With optB86b-vdW, we obtain for orthorhombic GeSe a net moment of 0.0 μB per atom.

With r²SCAN+rVV10, we obtain for monoclinic Ag2CdSnTeSe3 (space group Cm) a density of 5.84 g/cm³, an energy above competing phases of 42 meV/atom and a cohesive energy of 3.05 eV/atom.

With PBEsol, we obtain for NbAs (space group I41md) a volume of 17 Å³ per atom. Measurements on it find a volume of 17.39 Å³/atom (diffraction).

With r2SCAN, we obtain for hexagonal Hf6CoGa2 (space group P-62m) (remark: the magnetic order is undecided) a largest atomic moment of 0.08 μB, a magnetisation of 0.02 T and a size of the spin polarisation at Fermi level of 13 %.

Calculations on the (001) surface of YSc2AsTe3 (space group P21/m) with r2SCAN (remark: on (001), O next to Y, H to Te and Y, at a higher saddle than the lowest, with the bond at 1.69 Å) yield a transition-state energy for splitting H2O in r2SCAN of 0.145 eV.

With HSE06, we obtain for orthorhombic Ca2SnS4 (space group Pnma) a calculated least direct gap of 3.45 eV and a calculated band gap with spin-orbit coupling of 3.43 eV. As measured, Ca2SnS4 (orthorhombic) has a band gap of 2.32 eV.

Calculations on orthorhombic Mg2GaSbN4 (space group Pmn21) with r2SCAN yield a volume of 13 Å³ per atom.

With r2SCAN, we obtain for tetragonal TcCo5Ga2 (space group I4/mmm) a volume of 12 Å³ per atom.